We ran r²SCAN on GeSi7C8 [P3m1] and found that its calculated energy band gap is 2.20 eV. When V2TaNbO8 [Immm] (spins ferromagnetic) is calculated with r²SCAN, the calculated energy band gap is 0.00 eV. We ran PBEsol on hexagonal Ni₆BSi₂ [P6̄2m] (biaxially strained by +0.8% in the (101̄0) plane) and found that its calculated energy band gap is 0.00 eV. When trigonal Ru₃SiGe₄ [P3m1] (biaxially strained by -1.5% in the (0001) plane) is calculated with r²SCAN, the calculated energy band gap is 0.00 eV. When orthorhombic AlB₄As₅ [Fmm2] is calculated with LDA, the calculated energy band gap is 0.00 eV. We ran SCAN on monoclinic Hf₂ZrTiN₄ (hafnium zirconium titanium nitride) [P2/m] (biaxially strained by +1% in the (100) plane) and found that its calculated energy band gap is 0.00 eV. When Ca3SnI8 [P3m1] (-0.5% biaxial strain in the (0001) plane) is calculated with rev-vdW-DF2, the calculated energy band gap is 2.08 eV. When fluorite-type SrCl₂ (sheared by +0.75% between the [110] and [001] axes) is calculated with HSE06@PBE, the calculated energy band gap is 6.47 eV. In experiments on unstrained SrCl2 (Fm-3m), the band gap is 7.5 eV. When rhombohedral VHfCN [R3m] (uniaxial [11̄00] strain of +2%, laterally clamped) is calculated with PBEsol, the calculated energy band gap is 0.00 eV. When tetragonal Pb₂ZrGeO₆ [I4mm] (Amm2-ordered, unlike-pair fraction 100%) is calculated with HSEsol, the calculated energy band gap is 3.57 eV. We ran HSE06 on cinnabar-type HgSe and found that its calculated energy band gap is 1.06 eV. In the lab, HgSe (F-43m) shows a band gap of 0.0 eV (zero-gap material). When cubic intermetallic MnRhNiSn [F4̄3m] is calculated with LDA, the calculated energy band gap is 0.00 eV. When W3MoS2Se6 [P3m1] (+1.6% biaxial strain in the (0001) plane, other dimensions held) is calculated with HSE06@PBE, the calculated energy band gap is 0.81 eV. We ran GW (G₀W₀@LDA) on hexagonal SnMoS₄ (tin molybdenum sulfide) [P6̄m2] (biaxially strained by +0.75% in the (0001) plane) and found that its calculated energy band gap is 0.40 eV. When trigonal Y₂PTe₂S [P3̄m1] (pressurized to 8 GPa) is calculated with PBE, the calculated energy band gap is 0.00 eV. We ran PBE0@PBE on tetragonal InGaN₂ (indium gallium nitride) [P4̄m2] and found that its calculated energy band gap is 1.97 eV. As measured, In0.5Ga0.5N (alloy, wurtzite, P63mc) has a band gap of 1.75 eV (film, 295 K, optical absorption). When hexagonal GeSb₄Te₇ [P3̄m1] is calculated with HSE06 (remark: doubtful: the step to a band edge, which was taken from another method's bands, may not hold here), the calculated energy band gap is 0.30 eV. Experimentally, GeSb4Te7 (amorphous) has an optical gap of 0.5 eV (film, optical transmission). We ran PBE on a sheet of SnMoTe4 and found that its calculated energy band gap is 0.00 eV. We ran LAK on hexagonal Pd₆GeSi₂ [P6̄2m] (+0.5% strain applied along the [112̄0] axis) and found that its calculated energy band gap is 0.00 eV. When tetragonal SrTi₂GeO₆ [P4/mmm] is calculated with PBEsol, the calculated energy band gap is 1.96 eV. We ran r²SCAN on 4H-Ag [P63/mmc] (+0.75% uniaxial strain along [1-100]) and found that its calculated energy band gap is 0.00 eV. In the lab, unstrained Ag (Fm-3m) shows a band gap of 0 eV (a metal, no gap). When orthorhombic SbSeI [Pnma] (+0.5% strain applied along the [100] axis) is calculated with PBEsol+D3(BJ), the calculated energy band gap is 1.26 eV. Experiment gives unstrained SbSeI (Pnma) an optical gap of 1.66 eV (single crystal, 300 K, optical transmission). When orthorhombic FeTaO₄ (iron tantalum oxide) [F222] is calculated with PBE, the calculated energy band gap is 1.10 eV. When L10 CoPt [P4/mmm] (spins alternating (001) planes) is calculated with PBE, the calculated energy band gap is 0.00 eV. In the lab, CoPt (phase not stated) shows a band gap of 0 eV (metallic, no gap). When tetragonal intermetallic Li₂Cd₅ [P4/mbm] is calculated with AM05, the calculated energy band gap is 0.00 eV. We ran HSE06@PBE on orthorhombic InAl₅Sb₆ (indium aluminum antimonide) [C222] (+2.4% strain applied along the [100] axis) and found that its calculated energy band gap is 1.58 eV. When trigonal Lu₂Ge₂O₅ [P3̄m1] is calculated with HSE06, the calculated energy band gap is 1.41 eV. We ran HSE03 on rhombohedral MnCoC₂O₆ [R3̄] (remark: doubtful: the step to a band edge, which was taken from another method's bands, may not hold here) and found that its calculated energy band gap is 3.60 eV. We ran PBEsol on W2CrMoO12 [Imm2] (at 4 GPa) and found that its calculated energy band gap is 0.25 eV. When a sheet of InGaS2 (-1% biaxial strain in its plane) is calculated with r²SCAN, the calculated energy band gap is 2.59 eV. We ran PBEsol on Ta4CrC5 [R-3m] (-1% biaxial strain in the (10-10) plane) and found that its calculated energy band gap is 0.00 eV. We ran PBE on orthorhombic PtNiSi₂ (platinum nickel silicide) [Pmn2₁] (biaxially strained by -0.8% in the (100) plane) and found that its calculated energy band gap is 0.00 eV.